Cd3SSeTe(010) surface (Cm, monoclinic), 4.3 Å film
functional: HSE06@PBE
IP: 6.2 eV

In2GaN2As (P3m1), (11-20) surface, 3.6 Å film
functional: PBEsol
surface formation energy: 0.3 J m⁻²

HfO2 (P42/nmc), Ta substituting for Hf, under -2% of biaxial strain in the (001) plane, 1 in 8
functional: PBEsol
remark: doubtful
maximum spin magnetic moment on a single atom: 0.368 Bohr magnetons

AsBa2P2Pd4Sb (I4mm, tetragonal)
functional: MACE-MPA-0 (machine-learned potential)
bulk modulus K: 47 GPa

Cu2Ge2Th, film, in (100) orientation,, about 8 Å thick (on the ordered crystal's own axes)
functional: PBEsol
lattice constant a: 4.144 Å
b lattice parameter: 9.972 Å
mean NN distance: 2.529 Å
thickness d from the bottommost to the topmost atom: 6.526 Å

MgO3Zn2 (P21, monoclinic), N_O center (next to 4 Zn), 1 in 12
functional: PBE
remark: doubtful: the moment doesn't fit the electron count, so bands are partly filled on this k-mesh
computed widest DOS gap near the Fermi level E_F: 1.040 eV
computed E_LUMO − E_HOMO: 0.000 eV
observed: MgO3Zn2 (alloy, P63mc): band gap = 3.99 eV (film, optical transmission)

Ge2NiPd (Pmc21, orthorhombic)
functional: PBEsol
average volume per atom: 14 Å³/atom

Al3AsGaP3 (Cm, monoclinic), Si_Ga center, under -1% of biaxial strain in the (001) plane (on the ordered crystal's own axes), 1 in 4
functional: PBEsol
lattice constant a: 12.80 Å
b lattice parameter: 3.861 Å
c-axis lattice parameter: 6.771 Å
mean distance between the dopant and its 4 nearest neighbours: 2.300 Å
change in cell volume per atom: -0.482 %

InGa2Al3As6 (Cm), (010) surface, 18.3 Å film
functional: WC
remark: doubtful: it includes the strain energy of another functional's geometry
surface formation energy: 0.8 J m⁻²

MnSb(11-20) surface (P63/mmc, hexagonal), 6.0 Å film
functional: PBEsol
electron work function: 4.4 eV

ordered Ga0.5Al0.5N (Pmn21, orthorhombic)
functional: MACE-MPA-0 (machine-learned potential)
average volume per atom: 11 Å³/atom

NbNiSi(110) surface (F-43m, cubic), 7.9 Å film
functional: PBE
computed band gap E_g: 0.0 eV

Si3C (P3m1), (11-20) surface, 3.4 Å film
functional: PBE
IP: 4.6 eV

BiCs12Sb3 (Pm-3m, cubic)
functional: PBE
average electron effective mass: 0.14 m₀

O2Ti(B) (C2/m, monoclinic), neutral V_Ti center (6-fold site), 36-atom cell
functional: PBE
remark: doubtful
net spin magnetic moment per cell: 4 Bohr magnetons

In2AlPAs2 (Cm), (010) surface, 6.2 Å film
functional: PBE+D3(BJ)
IP: 5.1 eV

S2SeTi3 (P-6m2, hexagonal), vanadium substitutional on titanium (next to 3 S and 3 Se), 16.7% V
functional: PBEsol
average DOS within approximately ±0.4 eV of the Fermi level: 0.507 states/eV per atom

CGa2S (R3m, rhombohedral), neutral V_Ga center (3-fold site), 28-atom cell
functional: LDA
average outward displacement of the defect's nearest neighbors: 0.250 Å
greatest distance moved by any host atom: 0.250 Å

Ga (Cmce)
functional: r2SCAN
average DOS within approximately ±0.2 eV of the Fermi level: 0.190 states/eV per atom

CdTe(110) surface, 11.5 Å film
functional: PBE
remark: doubtful: it includes the strain energy of another functional's geometry
surface formation energy: 0.3 J m⁻²

HNb(001) surface (I4/mmm, tetragonal), 7.9 Å film
functional: PBEsol
slab thickness d between the centres of the outermost atoms: 6.102 Å
shortest interatomic contact: 1.869 Å

LiMg2Pt (R-3m), In substituting for Li, under +2% of biaxial strain in the (111) plane, 1 in 8
functional: PBE
lattice constant a: 4.633 Å
c-axis lattice parameter: 11.12 Å
mean distance between the dopant and its 8 nearest neighbours: 2.900 Å
change in cell volume per atom: 0.869 %

ordered Hf0.5Zr0.5Se2 (P-3m1, trigonal), P_Se center (site 4 of 4), 1 in 24
functional: PBE+D3(BJ)
substitutional energy: 1.8 eV

ordered Cd0.5Hg0.5Se(11-20) surface (P3m1, trigonal), 4.3 Å film
functional: PBEsol
surface formation energy: 0.2 J m⁻²

MoN3W2 (P31c, trigonal), Sn_W center (site 1 of 2), 1 in 12
functional: TPSS
average DOS within approximately ±0.4 eV of the Fermi level: 0.445 states/eV per atom

RhY2Zn (P4/mmm, tetragonal), neutral V_Rh center, 32-atom cell, from the pure elements
functional: PBE
E_form: 1.9 eV

YbMg2SbBi (P3m1)
functional: PBE
remark: doubtful
c-axis lattice parameter: 7.591 Å

ordered Ta0.5Nb0.5C(11-20) surface (P-6m2, hexagonal), 4.5 Å film
functional: PBE
remark: doubtful: it includes the strain energy of another functional's geometry
surface formation energy: 2.6 J m⁻²

FeCoB2 (Amm2)
functional: PBE
lattice constant a: 3.002 Å
b lattice parameter: 2.869 Å
c-axis lattice parameter: 7.311 Å
mass density: 7.194 g/cm^3
mean NN distance: 1.967 Å
shortest interatomic contact: 1.836 Å

Al4GaN6Sc (Cm, monoclinic)
functional: PBEsol
mass density: 4.712 g/cm^3
mean NN distance: 2.040 Å
lattice constant a: 15.27 Å
b lattice parameter: 2.948 Å
c-axis lattice parameter: 5.095 Å
conventional unit cell angle β: 109.5 degrees

C2MoSi(11-20) surface (P63mc, hexagonal), 6.1 Å film
functional: r2SCAN
average DOS within approximately ±0.2 eV of the Fermi level: 0.303 states/eV per atom

Hf2MgO5 (Cmcm, orthorhombic)
functional: SevenNet-0 (machine-learned potential)
E_f: -3.4 eV/atom